{"compound": "nickel(111) slab", "system": "slab thickness = 9.9 Å", "method": "revPBE", "net magnetic moment [μB per atom]": 0.7}
{"compound": "Sb2Te3", "space_group": "R-3m", "system": "sheet, 1 layer", "method": "optB88-vdW", "ionization potential [eV]": 5.2}
{"compound": "ordered Ta0.5Nb0.5P(100) slab", "space_group": "Imm2", "system": "slab thickness = 6.6 Å", "method": "MACE-MPA-0 (machine-learned potential)", "surface energy [J/m²]": 2.1}
{"compound": "KTO", "space_group": "Pm-3m", "system": "point defect V(O)[0], 35-atom supercell, referenced to the pure elements", "method": "r2SCAN", "formation energy [eV]": 6.4}
{"compound": "ordered Mg0.5Zn0.5O", "space_group": "R-3m", "method": "HSE06@PBE", "calculated smallest direct gap [eV]": 4.853, "expt.": "Mg0.5Zn0.5O (alloy, P63mc): band gap = 4.5 eV (film)"}
{"compound": "gupeiite (triiron silicide)", "system": "(110) facet, slab thickness = 7.8 Å", "method": "BLYP", "work function [eV]": 4.2}
{"compound": "ordered GaP0.8As0.2", "space_group": "Cm", "method": "PBE", "volume [Å³ per atom]": 21}
{"compound": "Na4Cl3Br", "space_group": "Immm", "system": "under -0.75% of biaxial strain in the (100) plane", "method": "PBE", "lattice constant a [Å]": 5.738, "lattice constant b [Å]": 5.834, "lattice constant c [Å]": 11.45}
{"compound": "α-tantalum", "method": "PBE", "density of states within about 0.4 eV of the Fermi level [states/eV per atom]": 1.309, "Drude plasma energy (mean over directions) [eV]": 8.722, "resistivity times mean free path, ρλ (mean over directions) [10⁻¹⁶ Ω m²]": 4.288, "expt.": "plasma energy = 6.2 eV"}
{"compound": "W2Mo(100) slab", "space_group": "C2/m", "system": "slab thickness = 14.3 Å", "method": "PBE", "density of states within about 0.2 eV of the Fermi level [states/eV per atom]": 0.793}
{"compound": "WTiO4(001) slab", "space_group": "P21/c", "system": "slab thickness = 5.0 Å", "method": "optB88-vdW", "ionization potential [eV]": 5.2}
{"compound": "wurtzite gallium arsenide", "space_group": "P63mc", "system": "point defect Pb(Ga), 1/24 substitution", "method": "LDA", "remark": "doubtful", "net spin moment of the cell [μB]": 0.221, "largest spin moment on one atom [μB]": 0.036}
{"compound": "ordered Si0.5Ge0.5", "space_group": "Cmc21", "system": "point defect Ge(Si)[0], +2.4% biaxial (10-10) strain, 32-atom supercell, Ge-rich conditions", "method": "PBEsol", "formation energy [eV]": 0.0}
{"compound": "ordered Mg0.5Cd0.25Zn0.25O(11-20) slab", "space_group": "P3m1", "system": "slab thickness = 6.7 Å", "method": "HSE06@PBE", "calculated smallest direct gap [eV]": 3.008}
{"compound": "InW", "space_group": "Pm-3m", "method": "PET-MAD-S 1.6 (machine-learned potential)", "volume [Å³ per atom]": 18}
{"compound": "ordered Hf0.5Ti0.5O2", "space_group": "I41md", "method": "RPBE", "remark": "doubtful: it includes the strain energy of another functional's geometry", "energy of mixing from TiO2 and HfO2 in the P42/mnm structure [meV/atom]": 19.54}
{"compound": "Ge6Si", "space_group": "C2/m", "method": "HSEsol", "calculated widest gap near the Fermi level [eV]": 0.643, "calculated gap between filled and empty levels [eV]": 0.643}
{"compound": "NbMo2CrN4", "space_group": "P-6m2", "system": "Mn substituting for Cr, 1 in 4", "method": "PBEsol", "remark": "doubtful", "density of states within about 0.4 eV of the Fermi level [states/eV per atom]": 0.522}
{"compound": "lithium cobalt phosphate(100) slab", "space_group": "I-4", "system": "slab thickness = 4.8 Å", "method": "PET-OMat-S (machine-learned potential)", "surface energy [J/m²]": 0.5}
{"compound": "stishovite (silica)", "space_group": "P42/mnm", "system": "(001) facet, slab thickness = 8.1 Å", "method": "PBEsol", "ionization potential [eV]": 6.8, "expt.": "SiO2 (amorphous): ionisation energy = 9.4 eV"}
{"compound": "Mg4H2O5", "space_group": "P-3m1", "system": "two-dimensional crystal, 2-layer slab", "method": "HSE06@PBE", "calculated band gap [eV]": 4.2}
{"compound": "BaAl2P2(11-20) slab", "space_group": "P63/mmc", "system": "slab thickness = 4.0 Å", "method": "PBE", "electron affinity [eV]": 2.2}
{"compound": "chalcopyrite-type zinc germanium phosphide(110) slab", "system": "slab thickness = 5.8 Å", "method": "PBE", "ionization potential [eV]": 5.4}
{"compound": "PdNiGe(001) slab", "space_group": "P4/nmm", "system": "slab thickness = 18.6 Å", "method": "PBE", "density of states within about 0.2 eV of the Fermi level [states/eV per atom]": 0.172}